DFT-r2SCAN gives Ag1 Br6 Ca1 Li1 Pb1 (space group R3, #146) a formation energy of -1.54 eV atom⁻¹. SCAN gives HfAlC2 (space group P4/mmm) (+1.2% uniaxial strain along [001]) a mean density of states in a window of roughly ±0.2 eV centred on E$_{F}$ of 0.581 states/eV per atom, a mean Fermi velocity ⟨v$_{F}$⟩ of 4.601 10⁵ m/s, a total energy per atom referenced to zero strain of 1.322 meV/atom and a uniaxial stress (+ tensile, − compressive) of 3.367 GPa. DFT (LDA) predicts that Ga2 Mg1 (space group P6/mmm, #191) has a mean density of states in a window of roughly ±0.2 eV centred on E$_{F}$ of 0.343 states/eV per atom. DFT-PBEsol gives Ag2 F6 Ga1 Hg1 (space group C2/m, #12) a formation energy of -1.60 eV atom⁻¹. DFT-PBEsol gives Al2 Ni1 (space group I4/mcm, #140) a bulk resistivity × MFP, c direction of 12.95 10⁻¹⁶ Ω m². optB86b-vdW gives ordered Sc$_{2}$Hf$_{0.5}$Ti$_{0.5}$In$_{3}$ (space group I4/mmm, #139) (biaxially strained by +2.25% in the (001) plane) a magnetic moment per atom of 0.00 μ_B/atom. DFT-r2SCAN gives In3 Ir1 Pd1 Ti3 (space group P$\bar{6}$, #174) a ρ$_{ab}$ (phonon-limited, 300 K) of 163.5 micro-ohm cm, a ρ$_{c}$ (phonon-limited, 300 K) of 100.7 micro-ohm cm, an EPC constant λ of 0.686 and an electron mean free path at 300 K of 2.056 nm. DFT-PBEsol predicts that RbKAuSb (space group Ama2) (remark: doubtful) has a static ε$_{r}$ of 13.5. DFT-PBEsol gives Au1 La1 Mn2 (space group R3m, #160) (remark: not the ground state) a mean density of states in a window of roughly ±0.2 eV centred on E$_{F}$ of 1.440 states/eV per atom, a mean Fermi velocity ⟨v$_{F}$⟩ of 1.667 10⁵ m/s, a spin polarisation in the vicinity of the Fermi level of -61.19 %, a Hill-averaged shear modulus G$_{H}$ of 16.19 GPa, a VRH Young's modulus of 39.86 GPa and an elastic stiffness constant C$_{11}$ of 74.55 GPa. AM05 predicts that ordered Lu$_{2}$Se$_{2.5}$S$_{0.5}$ (space group Pm, #6) has a hole effective mass (harmonic mean over directions) of 0.664 m₀. DD-r2SCANH gives ordered Mg$_{0.5}$Cd$_{0.5}$Se (space group R3m, #160) a calculated bandgap energy of 2.77 eV. DFT-PBEsol predicts that Al1 Ga5 P3 Sb3 (space group P3m1, #156) has a Hill-averaged shear modulus G$_{H}$ of 36.91 GPa, a VRH Young's modulus of 92.96 GPa, an elastic stiffness constant C$_{11}$ of 117.4 GPa, an elastic stiffness constant C$_{12}$ of 40.77 GPa, an elastic stiffness constant C$_{13}$ of 32.35 GPa and an elastic stiffness constant C$_{33}$ of 133.8 GPa. DFT-r2SCAN gives Al3 N1 P2 (space group C222, #21) an electron effective mass m* of 0.25 m₀. DFT-PBEsol gives Bi1 La1 Na2 Se4 (space group P2/m, #10) (remark: without LO-TO splitting) an ω$_{max}$(Γ) of 177 cm^-1. When unstrained Ag1 Al1 Se2 (I-42d) is measured, the volume is 23.83 Å³/atom (diffraction). r2SCAN+SOC gives Ag1 Al1 Se2 (space group P$\bar{4}$m2, #115) (biaxially strained by +1.5% in the (001) plane) a volume of 24.8 A^3/atom. DFT-r2SCAN predicts that Al2 N7 Sc5 (space group R$\bar{3}$m, #166) (biaxially strained by +1.5% in the (0001) plane) has a calculated bandgap energy of 0.65 eV. MACE-MPA-0 (machine-learned potential) gives Co4 Ge3 La2 Zn1 (space group P$\bar{4}$m2, #115) an elastic stiffness constant C$_{44}$ of 49.52 GPa, a Hill-averaged Poisson ratio of 0.336, a longitudinal sound velocity v$_{l}$ (polycrystalline) of 4.448 km s⁻¹, a speed of sound (shear waves, polycrystal) of 2.211 km s⁻¹ and a Debye temperature from elastic constants of 287.5 K. vdW-DF-cx gives Al3 B1 Ga1 P5 (space group R3m, #160) (biaxially strained by +2% in the (0001) plane) a calculated bandgap energy of 0.83 eV. DFT-r2SCAN predicts that La2AgMg (space group Amm2) (on the lattice of Sr2AgMg) has a calculated bandgap energy of 0.00 eV. DFT-PBEsol gives ordered In$_{0.5}$Ga$_{0.5}$As$_{0.5}$P$_{0.25}$Sb$_{0.25}$ (space group Cmm2, #35) a formation energy of -0.18 eV atom⁻¹. optB88-vdW gives Br6 H1 Os1 (space group C2/m, #12) (2 GPa) a maximum spin magnetic moment on a single atom of 1.264 μ_B. MACE-MPA-0 (machine-learned potential) gives Co1 Fe3 Pd2 (space group P4/mmm, #123) (in the Fe$_{3}$CoNi$_{2}$ lattice) (remark: without LO-TO splitting) an ω$_{max}$(Γ) of 280 cm^-1. DFT-HSE06 predicts that Ba4 Cl1 H1 N2 (space group R$\bar{3}$m, #166) has an electron effective mass m* of 0.75 m₀. PET-OMat-S (machine-learned potential) gives Ca2Zn3CdGa2Al2 (space group C2) a speed of sound (shear waves, polycrystal) of 2.427 km s⁻¹ and a Debye temperature from elastic constants of 294.2 K. r2SCANh predicts that Gd1 O1 Si1 (space group C2/m, #12) (under uniaxial strain of -1% in the [11$\bar{2}$0] direction) has a calculated bandgap energy of 1.18 eV. optB88-vdW gives Bi2 S3 Sb1 Sc6 (space group C2/m, #12) (under uniaxial strain of -1.6% in the [010] direction) a mean density of states in a window of roughly ±0.4 eV centred on E$_{F}$ of 0.526 states/eV per atom. DFT-HSE06 predicts that Al2 As6 Ga3 Tl1 (space group P3m1, #156) has a calculated E$_{g}$ (direct) of 0.611 eV and a hole effective mass (harmonic mean over directions) of 0.181 m₀. DFT (LDA) predicts that B1 Ga2 P3 (space group P3m1, #156) has a hole effective mass (harmonic mean over directions) of 0.242 m₀, a Hill-averaged shear modulus G$_{H}$ of 68.40 GPa, a VRH Young's modulus of 168.9 GPa, an elastic stiffness constant C$_{11}$ of 193.3 GPa and an elastic stiffness constant C$_{12}$ of 57.25 GPa. SCAN+rVV10 predicts that Eu2 O2 Se1 (space group P$\bar{3}$m1, #164) (under uniaxial strain of -1% in the [11$\bar{2}$0] direction) has a mean density of states in a window of roughly ±0.2 eV centred on E$_{F}$ of 0.889 states/eV per atom, a spin polarisation in the vicinity of the Fermi level of 95.90 % and a maximum spin magnetic moment on a single atom of 6.125 μ_B. DFT-PBEsol gives SrMnGe (space group P4/nmm) (-2% uniaxial strain along [001]) (remark: without LO-TO splitting) an ω$_{max}$(Γ) of 279 cm^-1. Measurements on Li3Sb (Fm-3m) find a smallest direct gap of 3.1 eV (film, optical). r2SCAN+D3(BJ) gives Li3Sb (space group Fm-3m) a calculated E$_{g}$ (direct) of 3.235 eV. DFT-PBEsol predicts that B1 In1 P1 Sb1 (space group R3m, #160) has a lowest Γ-point phonon frequency excluding acoustic modes (imaginary reported as negative) of 62.82 cm^-1.